Computed values

DFT (r2SCAN) gives trigonal MgPd₃Te₄ (space group P3̄m1) a magnetic moment of 0.00 μB per atom. r2SCAN+rVV10 gives tetragonal Sc₄ZrN₅ (space group I4/m) a formation energy of -2.25 eV per atom. DFT (r2SCAN) predicts that trigonal LuAg₃O₆ (space group P3₁21) has a formation energy of -1.01 eV per atom. DFT (r2SCAN) gives tetragonal Mn₃Rh₂Ir₂ (space group I4/mmm) a shear modulus of 132 GPa and a Young's modulus of 327 GPa. r2SCAN+rVV10 gives Cs7Rb2Ag3As2I6 (space group R-3m) a magnetic moment of 0.00 μB per atom. r2SCAN+U+rVV10 predicts that triclinic ferric phosphate (FePO₄) (space group P1̄) has a volume of 12.3 Å³ per atom. Experimentally, FePO4 (P3121) has a volume of 13.73 Å³/atom (diffraction). optB86b-vdW gives triclinic Sb₁₈IF₅₃ (space group P1) a volume of 16.8 Å³ per atom. DFT (r2SCAN) predicts that monoclinic Ag₅Nb₄O₁₂ (space group C2/m) has a density of 5.90 g/cm³, an energy above competing phases of 77 meV/atom, a cohesive energy of 5.45 eV/atom and a states at Fermi level of 0.12 per eV per atom. DFT (PBEsol) predicts that trigonal AcHf₂N₃ (space group P3̄m1) has a formation energy of -1.64 eV per atom. DFT (r2SCAN) gives tetragonal TaRh (space group P4/mmm) a bulk modulus of 257 GPa. DFT (r2SCAN) predicts that Sn5As6 (space group R3m) has a density of 6.26 g/cm³, an energy above competing phases of 66 meV/atom, a cohesive energy of 3.05 eV/atom and a states at Fermi level of 0.18 per eV per atom. DFT (r2SCAN) predicts that cubic RbY₃F₁₀ (space group Fm3̄m) has a density of 4.63 g/cm³ and a cohesive energy of 5.87 eV/atom.